DFT results

In experiments on VP (P63/mmc), the volume is 13.62 Å³/atom (diffraction). With r2SCAN+rVV10, we obtain for NiAs-type VP (spin-restricted) a volume of 13.2 Å³/atom.